Q: What does rSCAN give for C40 CrSi2 (-2.4% [0001] uniaxial strain)?
A: The volume per atom is 11.5 Å^3/atom.
Experimentally, unstrained CrSi2 (P6422) has a volume of 12.02 Å³/atom (diffraction).